At the OFR2 level, the aluminum zirconium oxide Al$_{2}$ZrO$_{5}$ (Cmcm) (+1% biaxial strain in the (001) plane) shows an energy relative to the unstrained cell of 1.911 meV/atom and a mean in-plane stress, positive in tension of 3.033 GPa.

According to optB88-vdW, Ti$_{3}$Ir$_{2}$CuGa$_{2}$Al (Amm2) has a formation energy of -0.7 eV per atom.

At the GGA-PBEsol level, Ca$_{2}$Ag$_{3}$Ga intermetallic (Cm) shows a calculated band gap of 0.0 eV.

According to DFT-LDA, ordered Ta$_{1.5}$Nb$_{0.5}$HfC$_{3}$ (P3m1) has a volume of 11 Å³ per atom.

At the HSEsol level, the magnesium lanthanum copper phosphide MgLaCu$_{2}$P$_{2}$ (P$\bar{3}$m1) shows a lowest optical phonon at the zone centre (negative if imaginary) of 109.4 cm⁻¹.

According to r2SCAN+SOC, HfCoZn intermetallic (Cmcm) has a density of states within about 0.2 eV of the Fermi level of 0.494 states/eV per atom.

At the r2SCAN+SOC level, Cd5S2Se3 (R-3m) (remark: doubtful: the gap is so narrow that the bands may be crossed or inverted) shows a calculated smallest direct gap of 0.420 eV.

At the PBEsol+D3 level, ordered HgGa$_{0.5}$Al$_{0.5}$ (C2/m) shows a density of states within about 0.2 eV of the Fermi level of 0.392 states/eV per atom.

According to DFT-LDA, AgHg2GaS4 (I-42m) (+2% biaxial strain in the (001) plane) has a lowest optical phonon at the zone centre (negative if imaginary) of 28.18 cm⁻¹.

At the HLE17 level, TiSiC$_{2}$ (P$\bar{4}$m2) shows a hole mass (harmonic mean over directions) of 1.396 m_e.

At the r²SCAN level, CuZnIn intermetallic (F$\bar{4}$3m) (on the lattice of PtZnIn) shows a lowest optical phonon at the zone centre (negative if imaginary) of 100.6 cm⁻¹, an electron-phonon coupling constant λ of 0.523 and an electrons' mean free path at 300 K of 12.12 nm.

At the rVV10 level, LaHBrI (R3m) (at 2 GPa) shows a volume of 26 Å³ per atom.

According to LAK, KLiSeO4 (F-43m) has an electron effective mass of 0.59 electron masses.

According to BEEF-vdW, YLuCo2C2 (Fmmm) has a density of states within about 0.4 eV of the Fermi level of 0.650 states/eV per atom, a spin polarisation near the Fermi level of -29.25 %, a largest spin moment on one atom of 0.517 μB and an energy of mixing from YCoC and LuCoC in the P42/mmc structure of 2.857 meV/atom.

At the SCAN level, the lithium zinc silicide Li$_{2}$ZnSi (F$\bar{4}$3m) shows an electron effective mass of 0.40 electron masses.

According to rVV10, 1T-stannic selenide has a lowest optical phonon at the zone centre (negative if imaginary) of 117.9 cm⁻¹, a mean lattice thermal conductivity at 300 K of 3.840 W/(m K), a lattice thermal conductivity across the c axis at 300 K of 5.238 W/(m K) and a mean lattice thermal conductivity at 300 K with a single isotope of each element of 3.889 W/(m K). When it is measured, the thermal conductivity is 0.9 W/(m K) (single crystal, along c, 300 K, laser flash) and the thermal conductivity is 6.9 W/(m K) (single crystal, in the basal plane, 300 K, laser flash).

At the GGA-PBEsol level, Mn$_{3}$Mo intermetallic (Immm) (-0.8% biaxial strain in the (001) plane) shows a volume of 12 Å³ per atom.

At the GGA-PBEsol level, the hafnium titanium carbide HfTi$_{2}$C$_{3}$ (P3m1) shows a shear modulus (Hill average) of 27.62 GPa, a Young's modulus (Hill average) of 78.54 GPa, an elastic constant C11 of 227.2 GPa, an elastic constant C12 of 147.5 GPa and an elastic constant C13 of 130.7 GPa.

According to B3PW91, ordered TlCd$_{0.5}$Zn$_{0.5}$F$_{3}$ (P4/mmm) (at 8 GPa) has a calculated smallest direct gap of 5.531 eV.

According to N12, Ca4Co4BCSi2 (C2/m) has a volume of 17 Å³ per atom.

According to PET-OMat-S (machine-learned potential), the nickel antimonide Ni$_{3}$Sb (I4/mmm) has a bulk modulus of 165 GPa.

At the GGA-PBEsol level, ordered GeS$_{0.25}$Se$_{0.25}$Te$_{0.5}$ (R3m) (-0.5% biaxial strain in the (0001) plane) shows a lowest optical phonon at the zone centre (negative if imaginary) of 50.95 cm⁻¹.

At the MACE-MPA-0 (machine-learned potential) level, Sc$_{4}$Sb$_{3}$S (Cmmm) (on the lattice of Sc4As3S) (remark: without LO-TO splitting) shows a highest zone-center phonon of 337 cm⁻¹.

At the GGA-PBEsol level, Ca$_{2}$Au$_{2}$SeTeF$_{2}$ (P4mm) shows a volume of 19 Å³ per atom.

According to HSE12, Ti$_{4}$Ta$_{4}$CrMo intermetallic (P$\bar{1}$) has a density of states within about 0.2 eV of the Fermi level of 0.735 states/eV per atom.

At the GGA-PBEsol level, tetragonal HfSnTe₄ (I-4) shows an elastic constant C44 of 9.35 GPa, a Poisson's ratio (Hill average) of 0.308, a longitudinal speed of sound in a polycrystal of 1.939 km/s, a transverse speed of sound in a polycrystal of 1.022 km/s and an elastic Debye temperature of 102.9 K.

According to GGA-PBEsol, ZnTeO$_{4}$ (P2/c) (+3.6% biaxial strain in the (010) plane) has a lowest optical phonon at the zone centre (negative if imaginary) of 103.2 cm⁻¹.

At the GGA-PBEsol level, Cs2Na2Mg4SbAs3 (I4mm) (-3.6% biaxial strain in the (001) plane, other dimensions held) (remark: doubtful) shows a static dielectric constant of 12.

According to MACE-MPA-0 (machine-learned potential), Hf$_{2}$NbIn intermetallic (P4/mmm) has a volume of 21 Å³ per atom.

According to GGA-PBEsol, Sr$_{6}$Ag$_{3}$AlSn$_{2}$ intermetallic (C2) has a volume of 32 Å³ per atom.

According to r2SCAN+rVV10+SOC, In4NP2As (Pmm2) has a formation energy of -0.2 eV per atom.

According to r²SCAN, Al$_{3}$BNP$_{3}$ (Cm) (at 6 GPa) has a volume of 15 Å³ per atom.